Calculated properties

A sheet of BiSbSeTe2 [Pm] (1 layer) was studied in PBE+D3(BJ) (remark: doubtful), where its CBM depth below vacuum equals 4.3 eV.

Within DFT-PBEsol, Nb substituting for Sn (site 2 of 2) in HgZn2Sn3P6 [P-4m2] (1 in 6) (remark: doubtful: it includes the strain energy of another functional's geometry) is found to have a substitutional energy of 0.5 eV.

Within DFT-PBEsol, ScInAlGaO6 [R3] is found to have a C44 of 87.49 GPa, a frequency of the highest optical mode at Γ in the computed cell of 669.3 cm^-1, a mixing energy relative to ScInGa2O6 and ScInAl2O6 in the R3 structure of -0.518 meV per atom, a VRH Poisson's ratio of 0.304, a longitudinal sound velocity v_l (polycrystalline) of 7.589 km s⁻¹ and a transverse sound velocity v_t of the polycrystalline aggregate of 4.029 km s⁻¹.

Within DFT-PBEsol, L12 MgAg3 [Pm-3m] is found to have a mean atomic volume of 17 Å³/atom. Experiment gives it a volume of 17.34 Å³/atom (diffraction).

A (11-20)-oriented surface of NaBiS2 [R-3m] (4.0-Å-thick slab) was studied in DFT-HSE06, where its CBM depth below vacuum equals 2.3 eV.

Sb substituting for Zn (site 1 of 3) in CdZn3Se3Te [Cm] (8.33% Sb) was studied in DFT-PBEsol (remark: doubtful), where its net spin magnetic moment per cell equals 0.407 μB and its largest on-site spin moment equals 0.094 μB.

ordered Sc0.8Al0.2N [C2/m] was studied in SevenNet-0+D3(BJ) (machine-learned potential), where its mean atomic volume equals 11 Å³/atom.

A phosphorus atom occupying a sulfur lattice site (PS) (site 4 of 4) in Zn3Al2S6 [R3] (16.7% P doping) was studied in SCAN, where its calculated widest gap in the density of states around E_F equals 3.225 eV and its calculated HOMO-LUMO energy gap ΔE_HL equals 0.000 eV.

Within DFT-PBEsol, ZnSnO3 [C2/m] is found to have a lattice parameter along the a axis of 12.21 Å, a b-axis length of 3.225 Å, a c-axis lattice parameter of 6.804 Å, a density of 6.030 g/cc, a mean NN distance of 1.974 Å and a β (conventional cell) of 107.5 deg.

Neutral antisite selenium on the iodine sublattice (SeI) in SbSeI [Pnma] (supercell size: 24 atoms, reference: pure elements) was studied in r2SCAN+rVV10 (remark: doubtful: it includes the strain energy of another functional's geometry), where its ΔE_f equals 1.6 eV.

Neutral lithium at an interstitial site (Li_{i}) in ordered Sn0.5Si0.5O2 [P2] (supercell size: 36 atoms, reference: pure elements) was studied in SCAN (remark: doubtful: it includes the strain energy of another functional's geometry), where its ΔE_f equals -2.2 eV.

Within r2SCAN0, a neutral H interstitial in wurtzite BP [P63mc] (72-atom cell) is found to have a calculated widest gap in the density of states around E_F of 1.328 eV, a calculated HOMO-LUMO energy gap ΔE_HL of 1.328 eV and a largest on-site spin moment of 0.203 μB. In experiments on undoped BP (zinc blende, F-43m), the band gap is 2.0 eV.